According to DFT (PBEsol), NaCdPO4 in I-4 has an average volume per atom of 15 Å³/atom. Measurements on NaCdPO4 (Pna21) find a volume of 12.71 Å³/atom (diffraction).

According to DFT (r2SCAN), MgHfIrAl in F-43m has an average ε<sub>∞</sub> of 16.42, a long-wavelength refractive index n<sub>∞</sub> averaged over polarisation directions of 4.052 and a double refraction (n<sub>e</sub> − n<sub>o</sub>) of 0.000.

At the hybrid DFT (HSE06) level, GdAsO4 in I41/amd shows a calculated VBM–CBM gap of 6.1 eV.

According to DFT (PBEsol), GaAlO<sub>2</sub> in Imm2 (remark: doubtful: the cell and its end members may not have kept one structure) has a GaO–AlO mixing energy (Immm endmembers as reference) of -49.60 meV/atom.

At the MACE-MPA-0 (machine-learned potential) level, BaNiGe in P4/nmm shows a G<sub>VRH</sub> of 13.88 GPa, an isotropic Young's modulus in the Voigt–Reuss–Hill (VRH) scheme of 34.55 GPa, a c<sub>11</sub> of 63.45 GPa, a c<sub>12</sub> of -5.65 GPa, a c<sub>13</sub> of 16.10 GPa and a c<sub>33</sub> of 27.46 GPa.

According to rVV10, Y3Ge2 in R-3m has an enthalpy of formation of -0.5 eV/atom.

According to vdW-DF2, ZnAu<sub>3</sub>Y<sub>4</sub> in P4/mmm has an average volume per atom of 24 Å³/atom.

According to DFT (r2SCAN), ReSn4 in I4/mmm has an enthalpy of formation of 0.3 eV/atom.

According to DFT (r2SCAN), HgSn<sub>2</sub>O<sub>2</sub>Cl<sub>2</sub> in C2/m has an enthalpy of formation of -1.1 eV/atom.

At the r2SCAN+SOC level, LaHfGe in P4/nmm shows a density of electronic states g(E) within roughly 0.2 eV on either side of the Fermi level of 1.122 states/eV per atom.

At the DFT (PBEsol) level, PdRu<sub>2</sub>Hf<sub>3</sub> in P4/mmm shows an enthalpy of formation of -0.7 eV/atom.

According to rigid-ion Morse (force field), SnGe<sub>3</sub>O<sub>8</sub> in R-3 has a highest phonon frequency at q = 0 for the cell used in the calculation of 891.9 cm-1.